First-principles data

Crystal, Symmetry, System, experiment, Theory, Remark, Result
D022 Al3Mo, -, -, -, PBEsol, -, elastic constant C44 96.44 GPa
BiSbSeTe2, R3m, at 6 GPa, -, PBE+D3(BJ), without LO-TO splitting, top zone-centre optical mode 185 cm^-1
Ga3P8V3, "P-6, No. 174", -, -, PBEsol, -, density of electronic states g(E) within roughly 0.4 eV on either side of the Fermi level 0.439 states/eV per atom
Pb5SnSe6, P2/m, -0.8% biaxial strain in the (010) plane, -, r2SCAN, -, average volume per atom 29 Å³/atom
Hf2NbNiSi4, "Pm, No. 6", -, -, PET-OMat-S (machine-learned potential), -, formation energy -0.5 eV per atom
Li3Pb, Fm-3m, -, -, PET-MAD-S 1.6 (machine-learned potential), -, compression modulus 27 GPa
ordered Hg0.8Mg0.2Te, "Imm2, No. 44", -, -, LDA, -, mass density 7.282 g/cm³; ⟨d_NN⟩ 2.780 angstrom; unit-cell edge length a 4.573 angstrom; lattice parameter b 22.76 angstrom; lattice parameter c 6.417 angstrom; average nearest-neighbor distance at the 4-coordinate Mg site 2.765 angstrom
LiPd, "P-6m2, No. 187", "(10-10) biaxial strain, ε = +3%", unstrained LiPd (P-6m2): volume = 13.70 Å³/atom (diffraction), PET-OMAD-S (machine-learned potential), -, average volume per atom 14 Å³/atom
ordered W0.5Mo0.5S2, -, two-dimensional crystal, -, PBE, -, VBM depth below vacuum 5.8 eV
γ′-trinickel aluminide, "Pm-3m, No. 221", -, "ordered moment = 0.075 μB (cubic Cu3Au type (L1_2), for Ni, magnetisation)", r2SCAN, -, density of electronic states g(E) within roughly 0.2 eV on either side of the Fermi level 0.580 states/eV per atom; average electron speed at the Fermi level 3.155 10⁵ m/s; near-E_F spin polarization -62.48 %; highest spin magnetic moment among all atomic sites 0.333 μB
ordered Cd0.5Zn0.5Se0.5Te0.5, "P3m1, No. 156", "(0001) biaxial strain, ε = +0.5%", -, PET-OMat-S (machine-learned potential), without LO-TO splitting, top zone-centre optical mode 171 cm^-1
CuSeO4 (copper selenate), "Cmcm, No. 63", -0.75% axial strain in the [100] direction, -, PBEsol, -, average volume per atom 12 Å³/atom
AsGaIn2P2, "Imm2, No. 44", "(001) biaxial strain, ε = +1.5%", -, PBE+D3, -, strain energy 3.207 meV per atom; mean in-plane stress σ_∥ (positive = tensile) 1.283 GPa
Bi2HfSb2Sr, "Aem2, No. 39", "(100) biaxial strain, ε = +1.5%", -, PBEsol, doubtful, strain energy 4.242 meV per atom
ordered Ta0.5Nb0.5B, "Amm2, No. 38", +1% axial strain in the [100] direction, -, PET-MAD-S 1.6 (machine-learned potential), -, "strain energy 1.531 meV per atom; σ (uniaxial, tension positive) 4.302 GPa"
ordered Sn0.25Si0.75O2, "P3, No. 143", at 1.5 GPa, -, r2SCAN, -, calculated minimum vertical band gap 4.256 eV
Ru2Co3Ni5, P-6m2, -, -, SevenNet-0 (machine-learned potential), -, formation energy 0.1 eV per atom
V4Zn5, "I4/mmm, No. 139", "(001) biaxial strain, ε = +0.8%", -, PBEsol, -, strain perpendicular to the (001) plane -1.050 %
ordered GeS0.25Se0.75, "Pm, No. 6", "+1% strain along the [001] axis, no transverse cell relaxation", -, HSE06@PBE, -, calculated minimum vertical band gap 1.448 eV
CdHg5Te6, "P31m, No. 157", +0.75% [1-100]/[0001] shear strain, -, AM05, -, calculated band gap E_g 0.0 eV
Co2Cu3, "R-3m, No. 166", "(0001) plane strained biaxially by +1%, remaining dimensions unchanged", -, PBE, -, density of electronic states g(E) within roughly 0.2 eV on either side of the Fermi level 0.876 states/eV per atom; near-E_F spin polarization -61.75 %; highest spin magnetic moment among all atomic sites 1.681 μB; strain energy 3.020 meV per atom; mean in-plane stress σ_∥ (positive = tensile) 4.001 GPa
Tl2AuInCl6, P-3m1, -, -, PBE, -, average volume per atom 31 Å³/atom
BGaInN3, "P3m1, No. 156", -, -, optB88-vdW, -, calculated minimum vertical band gap 0.862 eV
Ge2SiC2, R3m, -, -, LDA, -, average volume per atom 13 Å³/atom
Au2CaSe4Zr, "I-4m2, No. 119", -, -, PBE, -, calculated band gap E_g 0.0 eV
S8Sn3Zr, -, two-dimensional crystal, -, PBEsol, -, electron affinity 5.9 eV
Au4FN, "P-43m, No. 215", -, -, PBEsol, doubtful, unit-cell edge length a 4.775 angstrom; ⟨d_NN⟩ 2.000 angstrom
GaN3Sc2, "Immm, No. 71", +1.2% axial strain in the [100] direction, -, PBEsol, -, calculated minimum vertical band gap 1.666 eV
ZrTe2 (zirconium ditelluride), "Pa-3, No. 205", -, -, r²SCAN+rVV10, doubtful: it includes the strain energy of another functional's geometry, ΔE vs. 1T structure 275.2 meV per atom
ordered Sn0.2Ge0.8Se, "I4/mmm, No. 139", -, -, PBE, -, average volume per atom 24 Å³/atom
PbSnO3 (lead metastannate), "P4mm, No. 99", -, "PbSnO3 (Fd-3m): band gap = 2.8 eV (powder, UV-vis diffuse reflectance)", GW (G0W0@PBE), -, calculated band gap E_g 2.3 eV
cubic tin dioxide, "Pa-3, No. 205", "(111) biaxial strain, ε = -2%", "unstrained SnO2 (rutile, P42/mnm): band gap = 3.7 eV (0 K)", PBE0@PBE, -, calculated band gap E_g 2.9 eV